Simulation summary

[LDA] RuPt2NiSi2 (space group R-3m), at 20 GPa: volume per atom = 12.2 A^3/atom
[PBE] NaCl: volume per atom = 23.1 A^3/atom [observed: volume = 22.42 Å³/atom (295 K, diffraction)]
[PBE] antifluorite Mg2Pb, uniaxial strain ε = -1% along [110]: volume per atom = 27.7 A^3/atom [observed: unstrained Mg2Pb (Fm-3m): volume = 26.38 Å³/atom (293 K, diffraction)]
[PET-OMat-S (machine-learned potential)] HfPd6Ge3Si3 (space group P-6m2): volume per atom = 16.2 A^3/atom
[PBE] CaSc2Si2O8 (space group P-3c1), -1.6% biaxial strain in the (0001) plane: volume per atom = 14.6 A^3/atom
[PW91] stannite Cu2HgSiTe4 (space group I-42m), +1.5% uniaxial strain along [110]: volume per atom = 28.9 A^3/atom
[r2SCAN] CrMoO6 (space group P4/mbm): volume per atom = 12.2 A^3/atom
[SevenNet-0 (machine-learned potential)] CoCuGe2 (space group Pmn21): volume per atom = 13.9 A^3/atom
[SevenNet-l3i5+D3(BJ) (machine-learned potential)] trigonal Te, at 1.5 GPa (remark: doubtful: this method may have relaxed the cell to another structure than the given one): volume per atom = 30.2 A^3/atom [observed: Te (P3121) at ambient pressure: volume = 33.99 Å³/atom (diffraction)]
[vdW-DF-C09] CoSe (space group P63/mmc), at 8 GPa: volume per atom = 13.9 A^3/atom [observed: CoSe (P63/mmc) at ambient pressure: volume = 15.12 Å³/atom (diffraction)]
[PET-OMat-S (machine-learned potential)] NaZnO4 (space group P2/m): volume per atom = 11.4 A^3/atom
[rev-vdW-DF2] CdTeMoO6 (space group P-421m), -3% (001) biaxial strain: volume per atom = 13.6 A^3/atom [observed: unstrained CdTeMoO6 (P-421m): volume = 14.05 Å³/atom (diffraction)]
[PET-OMat-S (machine-learned potential)] TaN (space group P63/mmc): volume per atom = 10.9 A^3/atom [observed: volume = 9.89 Å³/atom (diffraction)]
[PBE] InGaAs2 (space group P3m1): volume per atom = 26.7 A^3/atom
[PBEsol] Cs2NaCoF6 (space group Fm-3m), -0.5% uniaxial strain along [111]: volume per atom = 16.2 A^3/atom
[PBEsol] Ta6NbC7 (space group Immm), +1% (010) biaxial strain: volume per atom = 11.1 A^3/atom
[PET-OMat-S+D3(BJ) (machine-learned potential)] hexagonal CsMgCl3 (space group P63/mmc), -0.5% biaxial strain in the (0001) plane: volume per atom = 27.9 A^3/atom
[PET-OMat-S (machine-learned potential)] Ni6AuHg (space group P-6m2), +1.5% biaxial strain in the (11-20) plane: volume per atom = 13.0 A^3/atom
[PET-OMat-S (machine-learned potential)] BaCa2Ti3O9 (space group Cmmm), +0.5% biaxial strain in the (100) plane: volume per atom = 12.3 A^3/atom
[PW91] Rh3Te8 (space group R-3), uniaxial strain ε = -2.25% along [1-100]: volume per atom = 25.1 A^3/atom
[r2SCAN] Nb4WC5 (space group R-3m): volume per atom = 11.2 A^3/atom
[PBEsol] Pt2Pd2GeSi (space group Cm): volume per atom = 15.7 A^3/atom
[MACE-MPA-0 (machine-learned potential)] Pb2TiSnO6 (space group I4mm), +1% (001) biaxial strain: volume per atom = 15.0 A^3/atom
[MACE-MPA-0 (machine-learned potential)] ZnPtAs2 (space group R3m): volume per atom = 23.2 A^3/atom